Calculated properties

Within HSEsol, rhombohedral F3Ni in R-3c, no. 167 is found to have a calculated band gap of 0.0 eV. Within LAK, Mo2GaC MAX phase in P63/mmc is found to have a calculated band gap of 0.0 eV. As measured, it has a band gap of 0 eV (a metal, no gap). Within HSE06, KRbCaZn2Se4 in Cm is found to have a calculated band gap of 2.8 eV. MgCd3Se2S2 in Cmm2 was studied in HISS, where its calculated band gap equals 2.6 eV. Within HSE06, Cu2SnTe3 in Imm2, no. 44 (+0.8% biaxial strain in the (001) plane) (remark: doubtful) is found to have a calculated band gap of 0.3 eV. Within r2SCAN, CoFeSiTa in F-43m, no. 216 is found to have a calculated band gap of 0.0 eV. CSi5Y8 in I-4, no. 82 was studied in HSE06, where its calculated band gap equals 0.0 eV. Within HSE06+D3(BJ), ordered PtS0.75Se1.25 in P3m1, no. 156 (+2% biaxial strain in the (0001) plane) is found to have a calculated band gap of 0.0 eV.